{"compound": "Pt2Ga", "space_group": "Pmma, orthorhombic", "method": "DFT (r2SCAN)", "elastic constant (C11) [GPa]": 297, "elastic constant (C12) [GPa]": 172, "elastic constant (C13) [GPa]": 145, "elastic constant (C22) [GPa]": 303, "elastic constant (C23) [GPa]": 175, "elastic constant (C33) [GPa]": 319}
{"compound": "ZrRhP", "space_group": "Pnma", "method": "DFT (r2SCAN)", "shear modulus [GPa]": 109, "Young's modulus [GPa]": 278, "Poisson ratio": 0.28, "density [g/cm³]": 8.15, "hydrostatic bulk modulus [GPa]": 210, "universal anisotropy index": 0.16}
{"compound": "RbCdZrF7", "space_group": "Cmcm, orthorhombic", "method": "DFT (r2SCAN)", "electrons per atom (filled shells, Rb 4p)": 6.0, "band centre from the valence band top (filled shells, Rb 4p) [eV]": -6.98, "electrons per atom (filled shells, Cd 4d)": 9.9, "band centre from the valence band top (filled shells, Cd 4d) [eV]": -4.53, "electrons per atom (filled shells, Zr 4d)": 1.5, "band centre from the valence band top (filled shells, Zr 4d) [eV]": -2.88}
{"compound": "BaPdIn2", "space_group": "Cmcm, orthorhombic", "method": "DFT (r2SCAN)", "absorption of a small sphere in water (400 to 700 nm) [μm²/μm³]": 22, "absorption of a small sphere in water (700 to 1350 nm) [μm²/μm³]": 6.9}
{"compound": "Ti13Co2", "space_group": "P-1", "method": "DFT (r2SCAN)", "nearest neighbours (Ti–Co) [Å]": 2.30, "nearest neighbours (Ti–Ti) [Å]": 2.62}
{"compound": "Ca2ZrO4", "space_group": "Pbam, orthorhombic", "method": "GW (G₀W₀@r2SCAN)", "calculated least direct gap [eV]": 6.24, "quasiparticle weight at valence top": 0.77, "quasiparticle weight at conduction bottom": 0.82, "calculated band gap with spin-orbit coupling [eV]": 6.24, "calculated least direct gap with spin-orbit coupling [eV]": 6.24}
{"compound": "Hg2Cl5", "space_group": "C2/c, monoclinic", "method": "r2SCAN+rVV10", "calculated band gap [eV]": 0.0}
{"compound": "Na2TaCl6", "space_group": "P21/c", "method": "r2SCAN+rVV10", "energy above hull [meV/atom]": 40, "cohesive energy [eV/atom]": 3.88, "density [g/cm³]": 3.44, "formation energy with spin-orbit coupling [eV/atom]": -1.831}
{"compound": "GdCuIn", "space_group": "P-62m, hexagonal", "method": "DFT (r2SCAN)", "formation energy [eV per atom]": -0.5}
{"compound": "ScCuP2", "space_group": "P4/nmm, tetragonal", "method": "DFT (r2SCAN)", "reflectance (450 nm) [%]": 47, "reflectance (550 nm) [%]": 45, "reflectance (633 nm) [%]": 52, "reflectance (650 nm) [%]": 53}
{"compound": "enargite-type Cu3PSe4", "experiment": "band gap 1.35 eV (optical band gap)", "method": "hybrid DFT (HSE06)", "calculated band gap [eV]": 1.1}
{"compound": "PdTi2S4", "space_group": "C2/m, monoclinic", "method": "DFT (r2SCAN)", "reflectance (450 nm) [%]": 31, "reflectance (550 nm) [%]": 41, "reflectance (633 nm) [%]": 42, "reflectance (650 nm) [%]": 42}
{"compound": "LaTiSiO5", "space_group": "C2/c", "method": "r2SCAN+U", "Neel temperature [K]": 1.2, "mean field temperature [K]": 2.6, "Curie Weiss temperature [K]": -2.4, "magnon bandwidth [meV]": 1.4, "fastest magnon speed [km/s]": 0.85, "slowest magnon speed [km/s]": 0.21}
{"compound": "Ni2IrGa", "space_group": "P4/mmm", "method": "DFT (r2SCAN)", "reflectance (450 nm) [%]": 58, "reflectance (550 nm) [%]": 59, "reflectance (633 nm) [%]": 56, "reflectance (650 nm) [%]": 57}
{"compound": "BaSrSn4", "space_group": "F-43m", "method": "DFT (r2SCAN)", "mean Bader charge (Ba) [e]": 1.14, "mean Bader charge (Sr) [e]": 1.36, "mean Bader charge (Sn) [e]": -0.62}
{"compound": "Ca2MgAsP", "space_group": "Cmc21", "method": "DFT (r2SCAN)", "bulk over shear modulus": 1.50, "longitudinal sound speed [km/s]": 5.80, "transverse sound speed [km/s]": 3.44, "mean sound speed [km/s]": 3.81, "Debye temperature [K]": 391, "minimum lattice thermal conductivity [W/(m K)]": 0.84}